Calculations on Hg3Cs2I8 (Cm) with r2SCAN+rVV10 yield a cell volume per atom of 44.6 Å^3/atom. As measured, Hg3Cs2I8 (Cm) has a volume of 45.23 Å³/atom (294 K, diffraction). Calculations on Mn5Si3-type Zr5Si3 (P63/mcm) with HSE06+D3 yield a cell volume per atom of 18.2 Å^3/atom. As measured, it has a volume of 18.71 Å³/atom (diffraction). With BLYP, we obtain for hafnium tin carbide MAX phase (P63/mmc) a cell parameter a of 3.398 Å and a unit cell dimension c of 14.605 Å. As measured, it has a = 3.32, c = 14.38 Å (MAX phase). Calculations on FeB-type titanium monosilicide (Pnma) with rev-vdW-DF2 yield a cell parameter a of 6.511 Å, a unit-cell edge length b of 3.636 Å and a unit cell dimension c of 4.990 Å. In experiments on TiSi (Pnma), a = 6.55, b = 3.64, c = 4.99 Å (published cell of synthetic TiSi, on the paper's own axes). Calculations on SrBi2Nb2O9 (Cmc21) with r2SCAN+D3 (remark: the highest of several in any direction) yield a LO(Γ) frequency of 895 1/cm. With an optimally tuned hybrid with spin-orbit coupling, we obtain for scheelite-type strontium molybdate(VI) (I41/a) (at the r2SCAN geometry) a calculated E_gap of 6.11 eV. With AM05, we obtain for C14 Cr2Ti (P63/mmc) an aggregate shear modulus of 77.4 GPa, a tensile modulus (isotropic) of 207 GPa, a ν_iso of 0.338, a stiffness matrix element C11 of 339 GPa, a stiffness matrix element C12 of 150 GPa and a stiffness matrix element C13 of 158 GPa. With r2SCAN meta-GGA, we obtain for LaRu4P12 (Im-3) an aggregate shear modulus of 110 GPa, a tensile modulus (isotropic) of 273 GPa, a ν_iso of 0.237, a stiffness matrix element C11 of 316 GPa, a stiffness matrix element C12 of 102 GPa and a stiffness matrix element C13 of 102 GPa. With r2SCAN+rVV10, we obtain for Ba5(BO3)3F (Pnma) a calculated E_gap of 4.64 eV. When it is measured, the optical gap is 5.42 eV (orthorhombic, Sr5(BO3)3F type, single crystal, 80 K, optical absorption). Calculations on rutile nickel difluoride with r2SCAN meta-GGA yield a speed of sound for longitudinal waves of 6.26 km/s, a shear-wave speed of 3.07 km/s and a Debye temperature of 448 K. Experimentally, NiF2 (P42/mnm) has a longitudinal speed of sound of 6.147 km/s (rutile, 300 K, isotropic Hill average from single-crystal elastic constants, ultrasonic pulse), a transverse speed of sound of 3.088 km/s (rutile, 300 K, isotropic Hill average from single-crystal elastic constants, ultrasonic pulse) and a Debye temperature of 459 K (single crystal, from elastic constants). Calculations on ThSi2-type barium digermanide with DFT (PBE) yield a cell parameter a of 4.812 Å and a unit cell dimension c of 14.876 Å. When it is measured, a = 4.755, c = 14.731 Å (diffraction). Calculations on blythite (Mn5Si3O12) with DFT-LDA yield a cell volume per atom of 9.8 Å^3/atom. Experimentally, it has a volume of 10.40 Å³/atom (diffraction). With PBE+D3, we obtain for CuHg(SeO3)2 (P21/c) a cell parameter a of 7.634 Å, a unit-cell edge length b of 10.541 Å, a unit cell dimension c of 7.442 Å and a unit-cell angle β of 94.54 degrees. With r2SCANh, we obtain for Li2In2GeSe6 (Cc) a calculated smallest direct gap of 2.25 eV. Measurements on it find an optical gap of 2.3 eV (at an unstated temperature). Calculations on cubic disodium sulfide with LAK yield a formation energy from the elements of -1.31 eV/atom. Experiment gives it a formation enthalpy of -366.1 kJ/mol, or -1.265 eV/atom (cubic, 298 K). Calculations on Mn3Al2Si3O12 (Ia-3d) with r2SCAN0 yield a cell parameter a of 11.548 Å. In experiments on Mn3Al2Si3O12 (Ia-3d), a = 11.62 Å (spessartine). Calculations on AlSc2 (P63/mmc) with AM05 yield a net magnetization of 0.00 Bohr magnetons per atom. Calculations on 2H-tin(IV) sulfide (P-3m1) with HSEsol (remark: without LO-TO splitting) yield a highest phonon wavenumber at q = 0 (without LO–TO splitting) of 357 1/cm. In experiments on it, the highest zone-centre phonon is 339 cm⁻¹ (single crystal, room-temperature far-infrared reflectivity). With MS2, we obtain for copper(I) hydride (P63mc) a calculated smallest direct gap of 1.51 eV. With rVV10, we obtain for eskolaite (chromic oxide) a cell parameter a of 4.968 Å and a unit cell dimension c of 13.851 Å. When it is measured, a = 4.954, c = 13.584 Å (eskolaite, α-Al2O3 type, 299 K, X-ray diffraction). Calculations on CdI2-type cobalt diiodide with B3LYP (remark: it relaxed far from the starting structure) yield a formation energy from the elements of -0.52 eV/atom. When CoI2 (P-3m1) is measured, the formation enthalpy is -86 kJ/mol, or -0.297 eV/atom (298 K). With B3LYP, we obtain for Y3Sc2Al3O12 garnet a calculated smallest direct gap of 6.38 eV. As measured, it has a band gap of 6.0 eV (garnet, 298 K). With BEEF-vdW, we obtain for PbTaSe2 (P-6m2) a cell volume per atom of 25.3 Å^3/atom. As measured, PbTaSe2 (P-6m2) has a volume of 23.96 Å³/atom (diffraction). Calculations on antiferroelectric orthorhombic lead hafnium oxide with PBE+D3 yield an aggregate shear modulus of 74.9 GPa, a tensile modulus (isotropic) of 188 GPa, a ν_iso of 0.257, a stiffness matrix element C11 of 200 GPa, a stiffness matrix element C12 of 86.5 GPa and a stiffness matrix element C13 of 59.0 GPa.